SOGGA predicts that Ni3PtS6 (space group R-3, rhombohedral) (12% unlike-species pairs, R-3 ordering) (remark: doubtful: it includes the strain energy of another functional's geometry) has a relative energy E_rel (reference: R3 ordering) of 9.183 meV per atom.
PBEsol+D3 predicts that SrZnC2O6 (space group R-3) has a direction-averaged hole mass mh (harmonic mean) of 2.518 m_e.
HSE06 gives Au3Cu2 (space group P-3m1) a near-Fermi-level density of states (DOS, window half-width ≈ 0.2 eV) of 0.232 states/eV per atom.
PBEsol gives In7As4Sb3 (space group R3) a Voigt–Reuss–Hill shear modulus of 23.25 GPa, an E_Hill of 60.29 GPa, a stiffness matrix element C11 of 85.20 GPa, a stiffness matrix element C12 of 34.09 GPa, a stiffness matrix element C13 of 28.88 GPa and a stiffness matrix element C33 of 90.89 GPa.
HSE06+D3 gives AsFO (space group Cc, monoclinic) a computed band gap of 5.54 eV.
PBEsol gives HfO7Sr3Ti (space group I4mm, tetragonal) (ε_biax = +0.75% in the (110) plane) a strain energy of 1.214 meV per atom and an avg. in-plane stress (+ = tension) of 2.045 GPa.
TASK gives AuH6LiRb2 (space group I4/mmm, tetragonal) (+1% uniaxial strain parallel to [100]) (remark: doubtful) an electron effective mass m* of 1.34 m_e.
WC predicts that B2Ba2CdO6 (space group R-3m, rhombohedral) has a direction-averaged hole mass mh (harmonic mean) of 1.306 m_e.
HSE06 gives Ag5Mg4Sr (space group P4/mmm, tetragonal) a computed band gap of 0.00 eV.
GW (G0W0@r²SCAN) predicts that Ca2O6ScTa (space group Fm-3m, cubic) has a computed band gap of 5.24 eV.
PBEsol gives Al2BaGeO6 (space group R-3, rhombohedral) a bulk modulus B0 of 118 GPa.
PET-OMAD-S (machine-learned potential) gives ordered Cd0.25Hg0.75Te (space group I-42m, tetragonal) (ε_biax = -2% in the (100) plane) a volume of 34.2 A^3/atom.
r2SCAN gives LaCoSn6 (space group P4/mmm) (at 1.5 GPa) a near-Fermi-level density of states (DOS, window half-width ≈ 0.2 eV) of 0.781 states/eV per atom.
HSE12 gives B2GaIn4P7 (space group Imm2, orthorhombic) (ε_biax = +2% in the (010) plane) a computed band gap of 1.33 eV.
BEEF-vdW gives Ag2GeSe4Zn (space group I-42m, tetragonal) a volume of 26.5 A^3/atom.
optB88-vdW gives W2Mo2P5As3 (space group Cm) (at 1.5 GPa) a near-Fermi-level density of states (DOS, window half-width ≈ 0.4 eV) of 0.220 states/eV per atom.
PBEsol gives cesium hexafluorocobaltate(IV) (Cs2CoF6) (space group Fm-3m, cubic) (remark: doubtful) a volume of 19.0 A^3/atom. As measured, it has a volume of 19.68 Å³/atom (diffraction).
rVV10 predicts that fcc argon (8 GPa) (remark: doubtful) has a direction-averaged hole mass mh (harmonic mean) of 1.284 m_e.
PBEsol predicts that rutile hafnium dioxide (remark: doubtful) has a lowest ω_opt(Γ) (< 0 if imaginary) of 96.33 cm-1.
HSE06 predicts that Mg4ZnSeTe4 (space group Cm) (remark: doubtful) has a direction-averaged hole mass mh (harmonic mean) of 0.437 m_e.
r2SCAN predicts that Au2CdS4Si (space group I-42m, tetragonal) has a volume of 22.0 A^3/atom.
PET-OMat-S (machine-learned potential) gives cobalt antimonate (CoSb2O6) (space group P-31m, trigonal) (remark: without LO-TO splitting) an ω_max(Γ) of 621 cm-1.
PBEsol gives Co7Mn (space group Fm-3m, cubic) (ε_biax = +2% in the (001) plane) a volumetric mass density of 9.192 g cm⁻³, a mean NN distance of 2.446 Å, a distance from manganese to the closest atom in its first coordination shell of 2.446 Å, a distance from manganese to the furthest atom in its first coordination sphere of 2.497 Å and a lattice strain Δd/d0 of the (001) planes of -2.217 %.
r2SCAN gives CoMnNbSi2 (space group I-4m2, tetragonal) (using the MnCoZrSi2 cell parameters) (remark: doubtful) a local orbital moment on the most magnetic species of 0.029 μB.
r²SCAN+rVV10 gives C10H8N2S2 (space group P2_1/c, monoclinic) (1.5 GPa) a computed minimum vertical band gap of 2.987 eV.
PBEsol gives Ni3Rh2 (space group Immm, orthorhombic) a formation energy per atom of 0.06 eV/atom.
mBEEF predicts that Au2BiSr2 (space group P4/mbm, tetragonal) has a near-Fermi-level density of states (DOS, window half-width ≈ 0.2 eV) of 0.479 states/eV per atom.
r2SCAN predicts that CoHf2In (space group P4/mmm, tetragonal) has a volume of 18.7 A^3/atom.
r2SCAN predicts that CaPd5AlGa (space group I4mm) has a volume of 15.8 A^3/atom.
PBEsol gives AsLi3Se4 (space group P-43m, cubic) a formation energy per atom of -0.62 eV/atom.
BEEF-vdW gives AgBi6Co (space group R-3, rhombohedral) (using the CoAgSn6 cell parameters) a near-Fermi-level density of states (DOS, window half-width ≈ 0.2 eV) of 0.683 states/eV per atom.
PET-OMat-S (machine-learned potential) gives MoCrIr6 (space group P4/mmm) a volume of 14.3 A^3/atom.